{"compound": "Nd2MgIr2", "space_group": "Immm, orthorhombic", "method": "DFT (r2SCAN)", "shear modulus [GPa]": 29, "Young's modulus [GPa]": 80}
{"compound": "Hf15Ti16MnAl16", "space_group": "P-3m1", "system": "no spin", "method": "DFT (r2SCAN)", "volume [Å³ per atom]": 18}
{"compound": "Cu2TeCl2", "space_group": "P-1, triclinic", "method": "r2SCAN+rVV10", "bulk modulus [GPa]": 32}
{"compound": "CaMg14FeSi8O32", "space_group": "P-1", "method": "r2SCAN+U", "remark": "the magnetic order is undecided", "magnetic moment [μB per atom]": 0.1}
{"compound": "ZrNbGa", "space_group": "I4/mmm, tetragonal", "system": "(001) surface", "method": "r2SCAN+rVV10", "work function [eV]": 3.3}
{"compound": "Ti7GeO16", "space_group": "Pc", "method": "DFT (r2SCAN)", "magnetic moment [μB per atom]": 0.0}
{"compound": "Pt2Cu7", "space_group": "Fmmm, orthorhombic", "method": "DFT (r2SCAN)", "density [g/cm³]": 12.43, "energy above competing phases [meV/atom]": 93, "cohesive energy [eV/atom]": 4.34, "states at Fermi level [per eV per atom]": 0.37}
{"compound": "ScIn2Sn", "space_group": "P4/mmm, tetragonal", "system": "(111) surface", "method": "RPBE", "remark": "on (111), C nearest to In, O to In and Sc", "energy of CO2's fragments side by side in RPBE [eV]": 0.10}
{"compound": "manganese metasilicate clinopyroxene", "method": "r2SCAN+U", "density [g/cm³]": 3.78, "energy above competing phases [meV/atom]": -1, "experimental value": "density 3.819 g/cm³ (primitive clinopyroxene)"}
{"compound": "Mg4CdSe5", "space_group": "I-4, tetragonal", "system": "Va_Se (q = 0), selenium-rich environment", "method": "r2SCAN+rVV10", "formation energy [eV]": 3.8}
{"compound": "Ba8Nb7O24", "space_group": "P-3m1, trigonal", "method": "DFT (r2SCAN)", "magnetic moment [μB per atom]": 0.0}
{"compound": "CdSiP2", "space_group": "I-42d", "method": "hybrid DFT (HSE06)", "calculated band gap [eV]": 2.0, "experimental value": "band gap 2.2 eV"}
{"compound": "wurtzite gallium phosphide", "space_group": "P63mc, hexagonal", "system": "(10-10) surface", "method": "r2SCAN+rVV10", "ionization energy [eV]": 5.4, "experimental value": "GaP (F-43m): ionisation energy 6.01 eV"}
{"compound": "Li2MgSi", "space_group": "P-43m, cubic", "method": "r2SCAN+rVV10", "magnetic moment [μB per atom]": 0.0}
{"compound": "Cd4SeS3", "space_group": "Pmn21, orthorhombic", "system": "Pd_i", "method": "r2SCAN+rVV10", "binding energy of one added Pd atom [eV]": -1.19, "volume that one added Pd atom takes up [Å³]": 7.8, "change of the cell's net moment with one Pd atom added [μB]": 0.00}
{"compound": "Ag2CdSnTe4", "space_group": "I-42m, tetragonal", "method": "r2SCAN+rVV10", "volume [Å³ per atom]": 33}